Na24BeTe7F12 (P-43m)
functional: r2SCAN meta-GGA
bulk modulus: 35 GPa

cubic LiMoZn<sub>6</sub> (Fm-3m)
functional: r2SCAN meta-GGA
density: 7.32 g/cm³
energy above competing phases: -41 meV/atom
cohesive energy: 2.17 eV/atom
states at Fermi level: 0.15 per eV per atom

Ta2SbS4 (R3m)
functional: r2SCAN meta-GGA
density: 7.08 g/cm³
energy above competing phases: 31 meV/atom
cohesive energy: 5.32 eV/atom
states at Fermi level: 0.49 per eV per atom

tetragonal ordered Hf<sub>0.2</sub>Zr<sub>0.8</sub>C (I4/m)
functional: PBEsol, Reuss's bound at 300 K
Reuss bulk modulus at 300 K by PBEsol: 232.2 GPa

hexagonal BiCaNa (P6<sub>3</sub>/mmc)
functional: r2SCAN+rVV10
density: 5.12 g/cm³
energy above competing phases: 11 meV/atom
cohesive energy: 2.79 eV/atom
states at Fermi level: 0.00 per eV per atom

orthorhombic CaCd<sub>2</sub> (Imma)
functional: DFT (PBEsol)
ratio of the highest to the lowest resistivity by direction: 1.59
phonon-limited resistivity at 300 K along the best direction: 15.93 μΩ cm
resistivity at 300 K of a square wire 8 nm wide: 24.7 μΩ cm
Drude lifetime of the electrons at 300 K: 9.3 fs
plasma energy in PBEsol: 5.02 eV
phonon-limited resistivity at 77 K by Ziman's formula: 4.46 μΩ cm

LaIr2B2 (I4/mmm)
functional: DFT (PBE)
volume: 15.7 Å³ per atom

tetragonal ClCs<sub>2</sub>N<sub>3</sub> (P4/mmm), window: 50 400
functional: r2SCAN meta-GGA
strongest Raman line between 50 and 400 cm⁻¹: 93 cm⁻¹
scattering efficiency of the strongest Raman line between 50 and 400 cm⁻¹: 822.6 10⁻⁹ per cm and steradian
scattering efficiency of all the Raman lines between 50 and 400 cm⁻¹, longitudinal ones aside: 823.1 10⁻⁹ per cm and steradian
share of the strongest Raman line between 50 and 400 cm⁻¹ in the area of all above 50 cm⁻¹, longitudinal ones aside: 96 %
highest vibration at Γ, without the longitudinal shift: 2146 cm⁻¹

tetragonal PdSi<sub>3</sub>Sr (I4mm)
functional: r2SCAN meta-GGA
density: 4.97 g/cm³
energy above competing phases: 9 meV/atom
cohesive energy: 4.51 eV/atom
states at Fermi level: 0.31 per eV per atom

Bi2HgSe2Cl4 (Pnnm)
functional: HSE06 hybrid DFT
calculated least direct gap: 3.05 eV

orthorhombic B<sub>6</sub>BeHo<sub>2</sub>Ni<sub>2</sub> (Cmmm)
functional: r2SCAN meta-GGA
density: 7.73 g/cm³
energy above competing phases: 14 meV/atom
states at Fermi level: 0.28 per eV per atom

tetragonal barium peroxide
functional: r2SCAN+rVV10
density: 5.74 g/cm³
energy above competing phases: -218 meV/atom
cohesive energy: 4.81 eV/atom
expt.: density = 5.43 g/cm³ (tetragonal)

CrRh2Zn (Fm-3m)
functional: DFT (PBE)
largest atomic moment: 2.32 μB
magnetisation: 0.00 T
size of the spin polarisation at Fermi level: 0.0 %
lead of parallel spins over the best other order: -60 meV per magnetic atom

CsNi2Te3 (P-3m1)
functional: r2SCAN+rVV10 with independent particles and r2SCAN+rVV10's gap, where absorption reaches 1 per μm
remark: by direct transitions alone, 0.20 eV above the indirect gap
photon energy at which absorption reaches 1 per μm: 0.50 eV

Mn3SeS2 (Imm2)
functional: r2SCAN+rVV10
calculated band gap: 1.93 eV

cubic Cu<sub>5</sub>Zr (F-43m)
functional: r2SCAN meta-GGA
least plasma energy over polarisations: 4.07 eV
share of sunlight that a flat surface absorbs: 38 %
plasmonic quality −ε1/ε2 at 633 nm: 0.21
reflectance at 633 nm: 62 %
share of daylight that a film 10 nm thick passes: 23 %

cristobalite-type boron arsenate
functional: r2SCAN meta-GGA
energy of formation: -1.82 eV per atom

cubic lithium hexahydridoplatinate(IV) (Fm-3m)
functional: r2SCAN+rVV10
net moment: 0.00 μB per atom

rhombohedral octalithium plumbate (R-3), start: r²SCAN
functional: G0W0 from r2SCAN
least direct gap by G0W0 from r2SCAN: 5.09 eV
excess of the least direct gap over the band gap by G0W0 from r2SCAN: 0.12 eV

cubic calcium scandate (Fd-3m)
functional: r2SCAN meta-GGA
mean mass of the heavier carrier: 1.88 mₑ
ratio of the heavier carrier's mean mass to the lighter one's: 2.02

monoclinic terbium metaborate (C2/c)
functional: r2SCAN+rVV10
volume: 9.5 Å³ per atom
expt.: volume = 9.72 Å³/atom (293 K, diffraction)

rhombohedral AgCl<sub>4</sub>K<sub>3</sub> (R3m)
functional: HSE06 hybrid DFT
calculated least direct gap: 4.59 eV

tetragonal iron(II) oxide (P4/nmm)
functional: r2SCAN meta-GGA
largest atomic moment: 3.47 μB
magnetisation: 0.00 T
size of the spin polarisation at Fermi level: 0.0 %
expt.: FeO (Fm-3m): ordered moment = 4.03 μB (for Fe, for the composition Fe₀.₉₉O, at 8 K, by neutron diffraction, on a powder)

trigonal AsI<sub>2</sub>Y<sub>2</sub> (P-3m1)
functional: linear response in PBEsol
electron-phonon coupling λ: 0.20